{"compound": "Zn2SeS", "space_group": "P-4m2", "method": "Stillinger-Weber (force field)", "mixing energy relative to ZnSe and ZnS in the F-43m structure [meV/atom]": 10.14}
{"compound": "ZrGeSi", "space_group": "Fdd2", "system": "(010) surface, 6.8 Å film", "method": "DFT-PBEsol", "density of states within about 0.2 eV of the Fermi energy [states/eV per atom]": 0.695}
{"compound": "Zr2S3Se", "space_group": "P-3m1", "system": "neutral Zr vacancy (site 2 of 3), 36-atom cell, from the pure elements", "method": "PBE+D3(BJ)", "formation energy [eV]": 7.08}
{"compound": "α-ScHO2", "space_group": "Pnma", "system": "neutral v_Sc center, cell size N_atoms = 32", "method": "DFT-HSE06", "computed widest band gap in the vicinity of the Fermi level [eV]": 2.814, "computed energy separation between the highest filled and lowest empty states [eV]": 1.415, "total magnetic moment per cell [μ_B]": 1, "largest atomic spin magnetic moment [μ_B]": 0.602}
{"compound": "(11-20) AlB3P2As2 surface", "space_group": "R3m", "system": "film thickness 3.4 Å", "method": "DFT (LDA)", "avg. NN distance rNN [angstrom]": 1.938, "film thickness (nucleus to nucleus) [angstrom]": 2.708, "separation of the closest pair of atoms [angstrom]": 1.822}
{"compound": "WTe2", "space_group": "Pmn21", "method": "PBE+D3(BJ)", "length of lattice vector a [angstrom]": 3.489, "unit cell dimension b [angstrom]": 6.268, "c lattice constant [angstrom]": 13.56, "mass density [g/cc]": 9.831, "avg. NN distance rNN [angstrom]": 2.747, "mean interlayer d-spacing [angstrom]": 6.782, "experimental value": "a = 6.282, c = 14.07 Å (Td orthorhombic, 300 K, powder XRD, on the paper's own axes), density = 9.43 g/cm³ (orthorhombic, 298 K)"}
{"compound": "(10-10) WMoC2 surface", "space_group": "P-3m1", "system": "film thickness 10.1 Å", "method": "DFT-PBE", "density of states within about 0.2 eV of the Fermi energy [states/eV per atom]": 0.377}
{"compound": "cubic Sc3In", "method": "DFT-PBEsol", "length of lattice vector a [angstrom]": 4.455, "mass density [g/cc]": 4.690, "avg. NN distance rNN [angstrom]": 3.150, "separation of the closest pair of atoms [angstrom]": 3.150, "experimental value": "a = 4.46 Å; Sc3In (hexagonal, P63/mmc): density = 4.38 g/cm³"}
{"compound": "SnGe2Si2", "space_group": "R3m", "system": "Ga_Ge center (next to 4 Ge), 25% Ga-doped", "method": "DFT-PBE", "density of states within about 0.4 eV of the Fermi energy [states/eV per atom]": 0.200}
{"compound": "Sb2SeTe2", "space_group": "R3m", "system": "freestanding sheet, 2-layer slab", "method": "PBE+D3(BJ)", "remark": "doubtful", "E_vac − E_CBM [eV]": 4.08}
{"compound": "Sb2Se2Te", "space_group": "R3m", "system": "freestanding sheet, 1L", "method": "PET-MAD-S 1.6+D3(BJ) (machine-learned potential)", "ΔEf [eV atom⁻¹]": -0.18}
{"compound": "alpha-AgF2", "space_group": "Pbca", "method": "PBE+rVV10L", "computed VBM–CBM gap [eV]": 0.00, "experimental value": "band gap = 2.2 eV (alpha-AgF2, ceramic, spectroscopic ellipsometry)"}